r²SCAN gives a (010)-oriented surface of ScZnSn (Pnma, #62) (6.4 Å film) a work function of 4.14 eV.

GGA-PBEsol predicts that Zr6TiVN2 (Cm) has a density of states within about 0.4 eV of the Fermi level of 0.973 states/eV per atom.

DFT-LDA predicts that a (010)-oriented surface of CaLaAgTe₃ (P2₁/m, #11) (8.7 Å film) has an electron affinity of 4.01 eV.

r²SCAN predicts that Se_{C} in rock-salt TiC (Fm-3m, #225) (1 in 27) has a lattice constant a of 4.364 Å, a mean distance from the doped site to its 6 nearest neighbours of 2.369 Å and a change in volume per atom of 2.512 %.

MACE-MPA-0 (machine-learned potential) gives V_{Nb}⁰ in ordered Ta₀.₆Nb₀.₄W (P2/m, #10) (40-atom cell, from the pure elements) a defect formation energy of 3.41 eV.

rev-vdW-DF2 predicts that Cᵢ⁰ in Hf₂RuAl₃ (R-3m, #166) (24-atom cell) has a density of states within about 0.4 eV of the Fermi level of 0.672 states/eV per atom.

r²SCAN gives Pd_{Sn}⁰ in ZrPdSn (P6₃/mmc, #194) (36-atom cell) a density of states within about 0.4 eV of the Fermi level of 0.511 states/eV per atom.

MEAM (force field) predicts that Ni4Cu5 (I4/mmm) has a shear modulus (Hill average) of 68.50 GPa, a Young's modulus (Hill average) of 180.1 GPa, an elastic constant C11 of 276.3 GPa, an elastic constant C12 of 73.92 GPa, an elastic constant C13 of 136.4 GPa and an elastic constant C33 of 212.0 GPa.

HSE06+D3 gives a sheet of ZrGeSSe₃ (Cmc2₁, #36) (1 layer) an electron affinity of 3.82 eV.

GGA-PBEsol gives a (110)-oriented surface of HfTa₄Ir₅ (P4/mmm, #123) (4.1 Å film) a work function of 4.39 eV.

GGA-PBEsol gives a (10-10) film of CoSn (about 10 Å thick, with Pb for the outermost Sn) a net moment of 0.03 μB/atom.

DD-r²SCANH gives S_{F} (site 1 of 3) in NiBiF₅ (C2/c, #15) (1 in 20) (remark: not the ground state) a theoretical gap between filled and empty levels of 3.697 eV, a net spin moment of the cell of 9 μB and a largest spin moment on one atom of 1.836 μB.

PET-OMAD-S+D3(BJ) (machine-learned potential) predicts that In2Ga4Te5Se (Cm) has a bulk modulus of 32 GPa.

r²SCAN+D3(BJ) predicts that S_{Au}⁰ in AuHS (Aem2, #39) (48-atom cell) has a mean outward shift of the defect site's first shell of neighbours of 0.097 Å and a largest shift of a host atom of 0.149 Å.

HSE predicts that the (100) surface of Ta2Al3 (Fdd2) (4.6 Å film) has a density of states within about 0.2 eV of the Fermi level of 0.382 states/eV per atom.

rev-vdW-DF2 gives the (100) surface of Pt7SnSb2 (I4/mmm) (5.9 Å film) a density of states within about 0.2 eV of the Fermi level of 0.771 states/eV per atom.

HSE12 predicts that a (100)-oriented surface of Pd₅Au (C2/m, #12) (6.8 Å film) (remark: doubtful: it includes the strain energy of another functional's geometry) has a surface energy of 1.25 J/m2.

PBEsol+DMFT gives Cuᵢ⁰ in CuCoCr₄S₈ (F-43m, #216) (28-atom cell) a largest lasting moment of a d shell in the paramagnet of 3.082 μB and a largest instantaneous moment of a d shell of 3.324 μB.

GGA-PBEsol predicts that AgCuIn2Bi2 (F222) has a density of states within about 0.2 eV of the Fermi level of 0.381 states/eV per atom.

GGA-PBEsol gives TmVO₄ (I4₁/a, #88) a largest spin moment on one atom of 1.846 μB.

GGA-PBEsol predicts that a (11-20)-oriented surface of Bi₂Sb₂Te₃ (R-3m, #166) (10.9 Å film) has a theoretical band gap of 0.00 eV.

LDA (VWN) predicts that Mg4N2HF (Imma) (remark: doubtful) has a hole mass (harmonic mean over directions) of 0.956 m_e.

r²SCAN gives Al substituting for Ge (site 3 of 3) in SnGe3O8 (Pmmm) (1 in 9) a lattice constant a of 2.959 Å, a lattice constant b of 6.352 Å, a lattice constant c of 6.394 Å, a mean distance from the doped site to its 6 nearest neighbours of 1.914 Å and a change in volume per atom of -0.113 %.

SG4 gives a (010)-oriented surface of ZrTi₄Ir (C2/m, #12) (6.7 Å film) a density of states within about 0.2 eV of the Fermi level of 1.625 states/eV per atom.

GGA-PBEsol gives MgPb₃S₂Se₂ (R3m, #160) a theoretical band gap of 0.19 eV.

r²SCANh predicts that Li_{V} in scheelite ScVO₄ (1 in 10) has a theoretical widest gap near the Fermi level of 2.567 eV, a theoretical gap between filled and empty levels of 2.567 eV, a net spin moment of the cell of 4 μB and a largest spin moment on one atom of 0.787 μB. In experiments on undoped ScVO4 (I41/amd), the optical gap is 3.49 eV (77 K, lowest band of the luminescence excitation spectrum).

r²SCAN predicts that V_{Hg}⁰ in Hg₂Sb₂O₇ pyrochlore (44-atom cell, from the pure elements) (remark: doubtful: a missing or small moment may come from starting with too little spin, or none) has a defect formation energy of 4.08 eV.

r²SCAN+SOC predicts that Ti₃MoSi₄ (Cmc2₁, #36) has a density of states within about 0.4 eV of the Fermi level of 0.555 states/eV per atom.

GGA-PBEsol predicts that a (010)-oriented surface of ordered Hg₀.₂₅Zn₀.₇₅Te (Cm, #8) (6.5 Å film) has a surface energy of 0.29 J/m2.

PBEsol+D3(BJ) predicts that Na7Ag5Sb4O16 (P2) (remark: doubtful: it includes the strain energy of another functional's geometry) has an energy of mixing from Ag3SbO4 and Na3SbO4 in the P4122 structure of -17.29 meV/atom.

HSE predicts that the (110) surface of FrInO2 (I-42d) (20.2 Å film) has a surface energy of 0.67 J/m2.

GGA-PBEsol gives KLaYMnO₅ (Imm2, #44) a theoretical band gap of 0.00 eV.